DFT results

Calculations on Be₄CN₈Si₃ (space group C2, #5) with DFT (PBEsol) yield an effective mass of electrons of 0.65 m0.

With DD-PBE0, we obtain for Ba₂O₅Sc₂ (space group P4/mmm, #123) (at 3 GPa) a calculated direct gap Eg,dir of 3.633 eV.

Calculations on W4Nb3 (space group I4/mmm) with PET-OMat-S (machine-learned potential) yield a heat of formation of -0.03 eV atom⁻¹.

With DFT (r2SCAN), we obtain for InAlN2 (space group P3m1) (at 2 GPa) a mean atomic volume of 12.8 A^3/atom.

With hybrid DFT (HSE06), we obtain for SSiY₂ (space group R3̄m, #166) (remark: without LO-TO splitting) a highest optical phonon frequency at Γ of 333 cm⁻¹.

With DFT (PBEsol), we obtain for AgBa₂CIr (space group P4/mmm, #123) an elastic stiffness c33 of 312.8 GPa, an elastic stiffness c44 of 10.44 GPa, a free-carrier plasma energy averaged over all directions of 4.012 eV, a free-carrier plasma energy in the ab plane of 2.590 eV, an intraband plasma frequency ωp (E ∥ c) of 5.905 eV and a product of resistivity and electron mean free path, averaged over directions of 18.24 10⁻¹⁶ Ω m².

With DFT (PBEsol), we obtain for CoNi₂Pt₂ (space group I4mm, #107) a S-wave velocity of the polycrystalline material of 2.662 km s⁻¹ and a Debye temperature ΘD from the average sound velocity of 382.7 K.

Calculations on BaLaMg₄ (space group F4̄3m, #216) with DFT (r2SCAN) yield a unit cell dimension a of 9.055 Å, a crystallographic density Dx of 3.341 g/cm3 and an avg. NN distance rNN of 3.360 Å.

Calculations on BNbO₄ (space group F4̄3m, #216) with DFT (PBEsol) yield a low-frequency dielectric constant of 5.4.

Calculations on ordered Zr₀.₅Ti₀.₅S₂ (space group P3̄m1, #164) (-2.25% biaxial strain in the (0001) plane) with HSE06+D3(BJ) yield a calculated bandgap energy of 0.88 eV.

Calculations on I₆IrLiRb₂ (space group P3̄m1, #164) with DFT (r2SCAN) yield a mean clamped-ion dielectric constant of 3.742 and a n∞ (orientational average) of 1.934.

With TM, we obtain for HgBiOSe (space group C2) (remark: doubtful) a heat of formation of -0.72 eV atom⁻¹.

Experiment gives unstrained CuGaTe2 (chalcopyrite, I-42d) a band gap of 1.23 eV. Calculations on chalcopyrite CuGaTe2 (space group I-42d) (+1.5% uniaxial strain along [001]) with GLLB-SC yield a calculated direct gap Eg,dir of 0.923 eV.

Calculations on Ni₂O₅S₇Ta₄ (space group Amm2, #38) with r2SCAN+rVV10 yield a mean density of states in a window of roughly ±0.4 eV centred on EF of 0.212 states/eV per atom and a largest local magnetic moment (spin contribution) of 0.801 μ_B.

With DFT (r2SCAN), we obtain for Cd2SiTe4 (space group I-42m) a heat of formation of -0.36 eV atom⁻¹.

With DFT (PBEsol), we obtain for Al₂Ga₃N₄P (space group R3m, #160) (-0.5% biaxial strain in the (10-10) plane) (remark: without LO-TO splitting) a highest optical phonon frequency at Γ of 723 cm⁻¹.

Calculations on Y2Sc2AlN5 (space group R3m) (+2% uniaxial strain along [1-100], other dimensions held) with hybrid DFT (HSE06) yield a calculated direct gap Eg,dir of 2.030 eV, an energy relative to the unstrained structure of 5.319 meV atom⁻¹ and a σ_uniaxial (tensile > 0) of 6.992 GPa.

Calculations on AlBN₂ (space group P3m1, #156) (+0.5% biaxial strain in the (0001) plane) with DFT (r2SCAN) yield a relative change in the (0001) interplanar spacing of -0.174 %.

With DFT (r2SCAN), we obtain for MgCu2SiSe4 (space group Pmn21) (-2.4% uniaxial strain along [010]) a low-frequency dielectric constant of 9.0.

Calculations on PdCo8 (space group I4/mmm) with HSEsol (remark: doubtful: the cells may be in different spin or electronic states, so their differences needn't come from the stated change) yield a mean density of states in a window of roughly ±0.2 eV centred on EF of 0.423 states/eV per atom, a spin polarization near the Fermi level of -51.95 % and a largest local magnetic moment (spin contribution) of 2.060 μ_B.

In experiments on FeSi (P213), the Debye temperature is 690 K (from elastic constants, ultrasonic elastic constants). Calculations on FeSi (space group R-3m) with DFT (PBEsol) yield an elastic stiffness c33 of 400.4 GPa, an elastic stiffness c44 of 143.2 GPa, a Poisson's ratio (Hill) of 0.293, a longitudinal sound velocity vl (polycrystalline) of 7.893 km s⁻¹, a S-wave velocity of the polycrystalline material of 4.271 km s⁻¹ and a Debye temperature ΘD from the average sound velocity of 654.2 K.

With PET-OMat-S (machine-learned potential), we obtain for Al₃C (space group R3̄m, #166) a heat of formation of -0.02 eV atom⁻¹.

Calculations on AuGaNSr (space group P4/nmm, #129) with DFT (PBEsol) yield a calculated bandgap energy of 0.00 eV.

Calculations on GeSi₂Sn₃ (space group Imm2, #44) (-1.5% biaxial strain in the (001) plane) with DFT (r2SCAN) yield an energy relative to the unstrained structure of 4.315 meV atom⁻¹ and a direction-averaged in-plane stress σip (positive for tension) of -1.706 GPa.